Calculated properties

At the PET-OMAD-S (machine-learned potential) level, intermetallic LaAuGa6 (P4/mmm) shows a volume of 19.4 Å³ per atom.
At the r²SCAN level, Zr6CuGe2 (P-62m) shows a volume of 20.0 Å³ per atom.
According to r²SCAN, Na4CdAs2 (R-3m) has a volume of 28.3 Å³ per atom.
At the PET-OMat-S (machine-learned potential) level, BaCaCoWO6 (F-43m) shows a volume of 13.2 Å³ per atom.
At the GGA-PBEsol level, CdHg4SeTe4 (P1) shows a volume of 33.3 Å³ per atom.
At the r²SCAN level, intermetallic PtAg8 (I4/mmm) shows a volume of 17.0 Å³ per atom.
At the r2SCAN+SOC level, intermetallic Ba2SrMg (P4/mmm) shows a volume of 52.3 Å³ per atom.
At the r2SCAN+SOC level, D03 Ta3W shows a volume of 17.4 Å³ per atom.
At the GGA-PBEsol level, titanium monosilicide (TiSi) (Cmcm) shows a volume of 14.5 Å³ per atom.
At the PET-MAD-S 1.6 (machine-learned potential) level, Ti10BC5Si4 (P2/m) shows a volume of 12.6 Å³ per atom.
According to SOGGA, In5AlP4Sb2 (Cm) has a volume of 27.1 Å³ per atom.
According to r²SCAN, LaCO3F (P-62m) has a volume of 12.4 Å³ per atom.
According to LAK, AlGa2B3N6 (P31m) has a volume of 8.7 Å³ per atom.
At the GGA-PBEsol level, Zr2AlC (zirconium aluminum carbide) (R-3m) shows a volume of 16.9 Å³ per atom.
According to LDA, Y4BSe2S (Cmmm) has a volume of 21.1 Å³ per atom.
At the r2SCAN+rVV10 level, CeTi2O6 (P-31m) shows a volume of 12.0 Å³ per atom. Measurements on CeTi2O6 (C2/c) find a volume of 12.28 Å³/atom (diffraction).
According to HSE06, La2LuScO6 (P3m1) has a volume of 14.2 Å³ per atom.
At the GGA-PBEsol level, Ca3Au6Si2Ge4 (Fmm2) shows a volume of 19.7 Å³ per atom.
According to r²SCAN, La3RhZn3SnGe (P-6) has a volume of 23.0 Å³ per atom.
At the GGA-PBEsol level, intermetallic Ru2CoCuAl4 (P4mm) shows a volume of 12.7 Å³ per atom.
At the GGA-PBEsol level, CaZnSi2N4 (I-4) shows a volume of 11.2 Å³ per atom.
According to r2SCAN+SOC, intermetallic MoIr (P4/mmm) has a volume of 14.8 Å³ per atom. In experiments on MoIr (Pmma), the volume is 14.64 Å³/atom (diffraction).
At the GGA-PBEsol level, CsCl-type thorium monoantimonide shows a volume of 27.6 Å³ per atom. In the lab, ThSb (Fm-3m) shows a volume of 31.52 Å³/atom (diffraction).
According to GGA-PBEsol, magnesium telluride (MgTe) (Pmmn) has a volume of 35.8 Å³ per atom. When MgTe (P63mc) is measured, the volume is 33.00 Å³/atom (diffraction).